Simulation summary

When Nb3W3Al2 (R32, No. 155) is calculated with LDA, the calculated bandgap energy is 0.00 eV.

When ordered MgS0.8Te0.2 (R3m, No. 160) is calculated with HSE06, the calculated bandgap energy is 2.04 eV.

When fcc Mo is calculated with rev-vdW-DF2, the calculated bandgap energy is 0.00 eV. As measured, Mo (Im-3m) has a band gap of 0 eV (a metal, no gap).

We ran PBEsol+D3(BJ) on AlB2N3 (P-6m2, No. 187) (under 6 GPa) and found that its calculated bandgap energy is 0.00 eV.

We ran PBE on Ta2VNbO10 (Amm2, No. 38) (under 5 GPa) and found that its calculated bandgap energy is 1.94 eV.

We ran TASK on fluorite-type BaF2 and found that its calculated bandgap energy is 9.69 eV. Experimentally, it has a band gap of 11.0 eV (cubic fluorite).

When fluorite CdF2 (Fm-3m) (at 4.5 GPa) is calculated with HSE06@PBE, the calculated bandgap energy is 5.22 eV. Measurements on CdF2 (Fm-3m) at ambient pressure find an optical gap of 8.0 eV (reflection spectroscopy).

We ran PBE0@PBE on HfZrO4 (Cmmm) (+3% biaxial strain in the (001) plane) and found that its calculated bandgap energy is 6.16 eV.

When rutile TiO2 (P42/mnm, No. 136) (ε_biax = -1.5% in the (001) plane) is calculated with GW (G0W0@PBE), the calculated bandgap energy is 3.19 eV. Experiment gives unstrained TiO2 (rutile, P42/mnm) a band gap of 3.0 eV (bulk).

We ran PBE on Ba2AuSbS4 (Pmmm, No. 47) (under 1 GPa) (remark: doubtful: it relaxed to a cell whose proportions differ from the given one's by over 8%) and found that its calculated bandgap energy is 0.00 eV.

When Hf2ZrS3Se3 (P3m1) is calculated with GW (G0W0@PBE), the calculated bandgap energy is 0.90 eV.

We ran PW91 on PtCoNi2Si8 (R3m, No. 160) (under 6 GPa) and found that its calculated bandgap energy is 0.00 eV.

When CdInS2Br (C2/m, No. 12) is calculated with HSE06@PBE, the calculated bandgap energy is 2.25 eV.

We ran HSE06@PBE on PbGeSSe (Pmc21, No. 26) (ε_biax = -1% in the (010) plane) (remark: doubtful) and found that its calculated bandgap energy is 1.20 eV.

When ordered AlAs0.5Sb0.5 (P-4m2, No. 115) is calculated with r²SCAN, the calculated bandgap energy is 1.07 eV.

We ran PBE0@PBE on cubic GaN and found that its calculated bandgap energy is 3.66 eV. Measurements on it find a band gap of 3.3 eV (zincblende, 0 K).